Simulation summary

Li2HgSiSe2Te2 [Fmm2], +3.6% shear strain between [010] and [100] / HSE06 hybrid DFT / average nearest-neighbor distance 2.464 Å / shortest Hg–neighbor distance in the first coordination shell 2.785 Å / maximum distance from Hg to its first-shell neighbors 2.820 Å
Li2Sr2BrCl5 [P1, no. 1] / r2SCAN meta-GGA (remark: without LO-TO splitting) / highest Γ-point phonon frequency 272 cm⁻¹
KH2SI [Pmma, no. 51] / DFT (PBEsol) / directionally averaged hole effective mass (harmonic mean) 1.065 m_e / polycrystalline shear modulus in the Voigt-Reuss-Hill approximation 3.59 GPa / modulus of elasticity (Hill average) 9.60 GPa / Poisson's ratio (Voigt–Reuss–Hill average) 0.338 / longitudinal sound velocity vl (polycrystalline) 2.526 km/s
Ni3In [Pm-3m, no. 221] / DFT (PBEsol) / density of states within about 0.2 eV of the Fermi energy 1.052 states/eV per atom / average Fermi velocity 2.295 10⁵ m/s / spin polarization ratio near the Fermi energy -45.03 % / highest spin magnetic moment among all atomic sites 0.237 μ_B
In3GaP2As2 [Amm2] / PET-MAD-S 1.6 (machine-learned potential) / softest optical mode frequency at q = 0 (negative if unstable) 47.38 cm⁻¹
Ag2HgZrS2TeSe [P1] / DFT-LDA (remark: doubtful: it includes the strain energy of another functional's geometry) / E_form -0.47 eV per atom
MgGa4O7 [C2/c, no. 15], at 3 GPa / DD-r²SCANH / computed band gap Eg 6.32 eV
LiPr2O3H [Immm] / DFT (PBEsol) / a-axis length 3.425 Å / unit-cell parameter b 3.662 Å / lattice constant c 12.39 Å / ρ_calc 7.219 g/cm³ / average nearest-neighbor distance 2.035 Å; vs experiment: a = 3.51, b = 3.707, c = 12.727 Å (298 K, neutron powder diffraction, on the paper's own axes)
Sr4ZrPb3O12 [P-1, no. 2] / r2SCAN meta-GGA / static εr 23.0
delta′-NbN [P63/mmc] / DFT (PBEsol) / electrical resistivity at 300 K 14.6 μΩ cm; vs experiment: NbN (fcc, Fm-3m): resistivity = 78 μΩ cm
KPN2 [Fd-3m, no. 227] / DFT (PBEsol) (remark: without LO-TO splitting) / highest Γ-point phonon frequency 1318 cm⁻¹
BaCaGe4S10 [P1, no. 1] / r2SCAN meta-GGA (remark: without LO-TO splitting) / highest Γ-point phonon frequency 426 cm⁻¹
BaAu2HfSe3S [P1] / r2SCAN meta-GGA / computed band gap Eg 1.54 eV
Nb10CoRh [C2/m, no. 12] / HSE06 hybrid DFT / cell volume per atom 16.7 A^3/atom
ZrTa2VSi2 [Cm, no. 8] / PBEsol+DMFT / largest screened d-shell local moment in the paramagnetic phase 0.354 μ_B / instantaneous d-shell moment (maximum over sites) 1.929 μ_B / quasiparticle mass enhancement factor m*/mb 1.157
LiIn2SbTe2 [I-4m2, no. 119] / PET-OMAD-S (machine-learned potential) / cell volume per atom 33.1 A^3/atom
Zr3TeSe5 [P31m, no. 157], keeping the Ti3TeSe5 lattice / r²SCAN+D3(BJ) (remark: without LO-TO splitting) / highest Γ-point phonon frequency 280 cm⁻¹
MgIn2Se4 [I-42m, no. 121], (110) biaxial strain, ε∥ = +1.6%, ε⊥ = 0 / HISS / softest optical mode frequency at q = 0 (negative if unstable) 68.61 cm⁻¹
YRhCuZn [F-43m, no. 216] / r2SCAN meta-GGA / density of states within about 0.2 eV of the Fermi energy 0.551 states/eV per atom / average Fermi velocity 5.804 10⁵ m/s
AgCuGa2 [I-4m2, no. 119] / PET-OMat-S (machine-learned potential) / c11 99.86 GPa / c12 74.77 GPa / c13 55.41 GPa / c33 113.4 GPa / c44 12.08 GPa
AgAlSiO4 [I-4, no. 82] / r2SCAN meta-GGA / cell volume per atom 13.6 A^3/atom
MgCd2SeSTe [Cm, no. 8], +2% isotropic strain within the (001) plane / HSE06 hybrid DFT (remark: without LO-TO splitting) / highest Γ-point phonon frequency 317 cm⁻¹
HAlO2 [Cmc21, no. 36] / optPBE-vdW / cell volume per atom 8.3 A^3/atom; vs experiment: volume = 8.16 Å³/atom (diffraction)
HfW2Si6 [C222] / MS2 (remark: doubtful: the average over energy may be far from the value at the Fermi level itself, and can even change the other way) / density of states within about 0.2 eV of the Fermi energy 0.231 states/eV per atom